Computed values

crystal	space group	case	theory	cell volume per atom [Å3/atom]	expt.
indium aluminum antimonide (In3AlSb4)	Cm	+3% biaxial strain in the (010) plane	r²SCAN	35.1	-
tin chloride (SnCl2)	P-3m1	-	rVV10	29.9	SnCl2 (Pnma): volume 26.49 Å³/atom (diffraction)
yttrium indium nitride (YInN2)	Cm	-	PET-OMat-S (machine-learned potential)	13.9	-
La-123 (Ba2LaCu3O7)	-	at 2.5 GPa	PET-OMAD-S (machine-learned potential)	13.3	-
γ-Si3N4	-	-	PW91	8.5	Si3N4 (P63/m): volume 10.39 Å³/atom (150 K, diffraction)
zinc sulfide (ZnS)	P63mc	started as P63mc (form 1)	r²SCAN	19.5	ZnS (16-layer polytype, P63mc): volume 19.78 Å³/atom (diffraction)
Al2B2SbP3	Fmm2	-	PET-OMat-S (machine-learned potential)	17.7	-
Zn2Ga3AlO8	R-3m	-0.75% biaxial strain in the (0001) plane	GGA-PBEsol	10.1	-
intermetallic TiAgAl2	P3m1	-	GGA-PBE	16.8	-
lithium cobalt aluminum oxide (LiCo2AlO4)	C2/m	-	GGA-PBEsol	8.4	-
Hg2SSe	P4/nmm	-	GGA-PBEsol	21.7	-
intermetallic RuPt	P4/mmm	-	GGA-PBEsol	14.1	-
GaInB2N4	P2/m	-	MACE-MPA-0 (machine-learned potential)	11.7	-
barium strontium titanium oxide (BaSrTi2O6)	Amm2	-	PET-OMat-S (machine-learned potential)	12.9	-
lead hafnium zirconium oxide (Pb3HfZr2O9)	Cmmm	-	MACE-MPA-0 (machine-learned potential)	14.8	-
palladium silicide (Pd2Si)	P63/mmc	at 20 GPa	AM05	12.7	Pd2Si (P-62m) at ambient pressure: volume 13.94 Å³/atom (diffraction)
intermetallic LaGa2	P6/mmm	-	PW91	24.3	volume 23.79 Å³/atom (diffraction)
L11 NiCu	-	-	GGA-PBEsol	10.8	-
RbLaAu4O8	I-4	-3.6% biaxial strain in the (001) plane	MACE-MPA-0 (machine-learned potential)	14.4	-
LaHF	F-43m	at 12 GPa	MACE-MPA-0 (machine-learned potential)	14.2	-
Cd3ZnS2Se2	P3m1	-	RPBE	27.1	-
In2NSb	R3m	-	GGA-PBEsol	23.5	-
AlB2-type LuB2	P6/mmm	-	r²SCAN	11.2	volume 11.26 Å³/atom (diffraction)
tin silicide (SnSi2)	P6/mmm	at 3 GPa	GGA-PBEsol	18.5	-